Simulation summary

formula  space group  system  theory  remark  result  lab value
CaTiO3  R3m  -  PBEsol+U  -  volume per atom 11.6 Å^3/atom  CaTiO3 (Pnma): volume = 11.18 Å³/atom (diffraction)
BaSr2Ti3O9  P4/mmm  +0.8% biaxial strain in the (001) plane  HSE03  -  calculated min. direct gap 3.154 eV  -
Cr₃P  I4̄2m, No. 121  -3% biaxial strain parallel to (110)  DFT (PBE)  -  cell length a 9.021 Å; length of lattice vector c 4.350 Å; mass density 7.026 g/cm^3; average nearest-neighbor distance 2.263 Å; shortest Cr–neighbor distance in the first coordination shell 2.217 Å; maximum distance from Cr to its first-shell neighbors 2.961 Å  unstrained Cr3P (tetragonal, I-4): density = 6.2 g/cm³
In₂AlN₃  Cmc2₁, No. 36  +3% biaxial strain parallel to (001)  HSE06@PBE  -  calculated energy gap 1.33 eV  -
Cd₄STe₃  Pmm2, No. 25  in the Hg₄STe₃ lattice  DFT (PBEsol)  -  Θ_D (elastic) 173.3 K  -
MgZnO2  P-4m2  +1.2% biaxial strain in the (001) plane  GLLB-SC  -  orientationally averaged effective hole mass (harmonic average) 1.001 m_0  -
antimony tribromide  C2/m, No. 12  uniaxial strain ε = -0.8% along [100]  PBE+D3(BJ)  -  cell length a 6.923 Å; lattice parameter b 12.13 Å; length of lattice vector c 6.809 Å; mass density 4.453 g/cm^3; average nearest-neighbor distance 2.823 Å; shortest Sb–neighbor distance in the first coordination shell 2.820 Å  unstrained SbBr3 (phase not stated): density = 4.35 g/cm³ (298 K)
cobalt antimony sulfide  P2₁3, No. 198  uniaxial strain ε = -1.5% along [001]  DFT (LDA)  -  conduction-band effective mass 4.32 m_0  -
VW2GeSi5  I4mm  -  PET-OMat-S (machine-learned potential)  -  polycrystalline shear modulus in the Voigt-Reuss-Hill approximation 143.5 GPa; VRH Young's modulus 343.6 GPa; c11 318.5 GPa; c12 148.7 GPa; c13 94.03 GPa; c33 391.1 GPa  -
EuBi3  P4/mmm  -  optB88-vdW+U  doubtful  electronic density of states near the Fermi level (within about 0.4 eV) 0.539 states/eV per atom  -
TiMoS2Se2  -  sheet  DFT (PBE)  doubtful  total density of states (TDOS) at E_F 0.521 states/eV per atom  -
CuTiO2  R-3m  -  DFT (PBEsol)  -  electronic density of states near the Fermi level (within about 0.2 eV) 0.561 states/eV per atom; avg. Fermi velocity v_F 3.043 10⁵ m/s  -